Simulation summary

[LDA] BaMg14Ga (Amm2), ε_biax = -1% in the (010) plane: longest distance from Mg to its first shell of neighbours = 3.417 Å, strain normal to the (010) plane = 0.790 %
[PBE+D2] MnP-type FeP (Pnma): net moment = 0.00 μB per atom
[PET-OMAD-S (machine-learned potential)] Ta2W3C2N3 (P3m1), ε_biax = -0.5% in the (0001) plane: energy relative to the unstrained cell = 1.139 meV/atom, mean in-plane stress, positive in tension = -3.532 GPa
[SevenNet-0 (machine-learned potential)] LiAu6Cd (P4/mmm), shear strain of +4.5% between the [110] and [001] directions: energy relative to the unstrained cell = 0.620 meV/atom, shear stress = 0.283 GPa
[PBE] ordered Hf1.5Zr1.5N2 (C2/m), uniaxial [001] strain of +3%: volume = 14.5 Å³ per atom
[LAK] Ba2HfZrO6 (P4/mmm) (remark: doubtful): hole mass (harmonic mean over directions) = 1.283 m_e
[HSE06@PBE] ordered Sn0.75Ge0.25Te (R3m): computed band gap = 0.19 eV
[WC] Li13Sn5 (P-3m1): density of states within about 0.4 eV of the Fermi level = 0.189 states/eV per atom
[BLYP] Pb3HfTi2O9 (Cmmm) (remark: doubtful): mean electron mass = 0.80 electron masses
[PBEsol] LiAuRe2O8 (I-4) (remark: doubtful): hole mass (harmonic mean over directions) = 2.008 m_e
[LDA] rhombohedral BiFeO3 (R3c) (remark: doubtful: it includes the strain energy of another functional's geometry): energy of formation = -1.49 eV per atom
[GFN1-xTB (tight binding)] carborundum (Cm) (remark: doubtful: it relaxed to a cell whose proportions differ from the given one's by over 8%): density of states within about 0.2 eV of the Fermi level = 0.328 states/eV per atom
[PBE+D3(BJ)] As (Cmce): density of states within about 0.2 eV of the Fermi level = 0.085 states/eV per atom, shear modulus (Hill average) = 21.25 GPa, Young's modulus (Hill average) = 53.68 GPa, Poisson's ratio (Hill average) = 0.263 [observed: As (R-3m): Young's modulus = 75.8 GPa]
[MACE-MPA-0 (machine-learned potential)] SiCO4 (C2221), uniaxial [001] strain of -3.6%: volume = 10.3 Å³ per atom
[r2SCAN+D3(BJ)] C14 SrMg2 (P63/mmc): computed band gap = 0.00 eV
[HSE06@PBE] ordered In1.5Ga0.5O3 (R3): computed smallest direct gap = 2.700 eV
[rVV10] WMoTe4 (P-6m2): shear modulus (Hill average) = 27.72 GPa, Young's modulus (Hill average) = 67.69 GPa, elastic constant C11 = 117.3 GPa, elastic constant C12 = 28.56 GPa, elastic constant C13 = 14.21 GPa
[PET-OMAD-S (machine-learned potential)] Sr2TiRuO6 (P4/mmm), ε_biax = +1.5% in the (001) plane: energy relative to the unstrained cell = 5.435 meV/atom, mean in-plane stress, positive in tension = 4.827 GPa
[PBE] HfSnO4 (P-4m2): lattice constant a = 3.594 Å, lattice constant c = 5.404 Å, density = 8.591 g/cm³, mean distance to the nearest neighbour = 2.050 Å
[LDA] ordered Y3In0.5Ga0.5N4 (C2/m): hole mass (harmonic mean over directions) = 0.619 m_e
[PBE] gallium monoarsenide (Pa-3), constrained to the InAs lattice (remark: doubtful): Poisson's ratio (Hill average) = 0.047, longitudinal speed of sound in a polycrystal = 3.394 km/s [observed: unstrained GaAs (F-43m): longitudinal speed of sound = 5.15 km/s (acoustic velocity for backward Brillouin scattering); unstrained GaAs (sphalerite, F-43m): Poisson's ratio = 0.29]
[PBEsol] Ba3HfSn2O9 (P4/mmm) (remark: doubtful): hole mass (harmonic mean over directions) = 1.794 m_e
[PET-MAD-S 1.6 (machine-learned potential)] ordered Mg0.75Zn0.25S0.75Se0.25 (Pmm2): volume = 22.7 Å³ per atom
[GW (G0W0 from PBE)] ordered MoS1.5Se0.5 (P3m1): computed band gap = 1.13 eV [observed: MoS1.5Se0.5 (alloy, P63/mmc): optical gap = 1.79 eV (1 layer, photoluminescence)]